Calculated properties

When B1 LiCl is calculated with AM05 (remark: without LO-TO splitting), the highest Γ-point phonon frequency is 182 cm^-1. Measurements on LiCl (Fm-3m) find a highest zone-centre phonon of 201 cm⁻¹ (film, far-infrared transmission).
We ran revTPSS on chalcopyrite CdSiP2 (remark: without LO-TO splitting) and found that its highest Γ-point phonon frequency is 478 cm^-1.
We ran PBE+D3 on rock-salt RbBr in Fm-3m (remark: without LO-TO splitting) and found that its highest Γ-point phonon frequency is 88 cm^-1. Experiment gives RbBr (Fm-3m) a highest zone-centre phonon of 88 cm⁻¹ (film, far-infrared transmission).
When cadmoselite (CdSe) is calculated with optB86b-vdW (remark: without LO-TO splitting), the highest Γ-point phonon frequency is 181 cm^-1.
When tetragonal SrWO4 is calculated with PBE0 (remark: without LO-TO splitting), the highest Γ-point phonon frequency is 956 cm^-1. In experiments on it, the highest zone-centre phonon is 921 cm⁻¹ (room-temperature Raman scattering).
We ran PET-OMat, harmonic, on a structure that the potential relaxed and DFT didn't on tarapacaite (K2CrO4) (remark: without LO-TO splitting) and found that its highest Γ-point phonon frequency is 930 cm^-1.
When anosovite-type Ta3N5 is calculated with optB86b-vdW (remark: without LO-TO splitting), the highest Γ-point phonon frequency is 881 cm^-1. Experimentally, Ta3N5 (orthorhombic Ta3N5, Cmcm) has a highest zone-centre phonon of 910 cm⁻¹ (film, 300 K, Raman spectroscopy).
When scheelite-type CaMoO4 is calculated with r²SCAN0 (remark: without LO-TO splitting), the highest Γ-point phonon frequency is 945 cm^-1. Experimentally, it has a highest zone-centre phonon of 877 cm⁻¹ (Raman spectroscopy).
We ran vdW-DF2 on NdVO4 in I41/amd (remark: without LO-TO splitting) and found that its highest Γ-point phonon frequency is 835 cm^-1. In experiments on it, the highest zone-centre phonon is 871 cm⁻¹ (zircon, single crystal, 298 K, A1g, highest Raman-active mode).
When wurtzite BeO in P63mc is calculated with HSE06+D3 (remark: without LO-TO splitting), the highest Γ-point phonon frequency is 914 cm^-1. In experiments on it, the highest zone-centre phonon is 1097 cm⁻¹ (bromellite, Raman).
We ran BEEF-vdW on scheelite-type BaMoO4 (remark: without LO-TO splitting) and found that its highest Γ-point phonon frequency is 865 cm^-1. Experimentally, BaMoO4 (I41/a) has a highest zone-centre phonon of 892 cm⁻¹ (spontaneous Raman).
When ZrSnS3 in Pnma is calculated with rev-vdW-DF2 (remark: without LO-TO splitting), the highest Γ-point phonon frequency is 328 cm^-1. Measurements on ZrSnS3 (Pnma) find a highest zone-centre phonon of 331.5 cm⁻¹ (single crystal, 5 K, Raman).
We ran BLYP on AlN (remark: without LO-TO splitting) and found that its highest Γ-point phonon frequency is 708 cm^-1. Experiment gives AlN (F-43m) a highest zone-centre phonon of 646 cm⁻¹ (film, infrared spectroscopic ellipsometry).
When NaNO2 in Imm2 is calculated with BLYP (remark: without LO-TO splitting), the highest Γ-point phonon frequency is 1282 cm^-1. When it is measured, the highest zone-centre phonon is 1320 cm⁻¹ (ferroelectric, 298 K, A1 internal mode nu1, only TO modes listed).
When KNb3O8 in Cmcm is calculated with BEEF-vdW (remark: without LO-TO splitting), the highest Γ-point phonon frequency is 954 cm^-1.
When EuPd2Si2 in I4/mmm is calculated with r²SCAN+D3 (remark: without LO-TO splitting), the highest Γ-point phonon frequency is 374 cm^-1. Measurements on EuPd2Si2 (I4/mmm) find a highest zone-centre phonon of 339 cm⁻¹ (tetragonal ThCr2Si2-type, single crystal, 300 K, Raman scattering).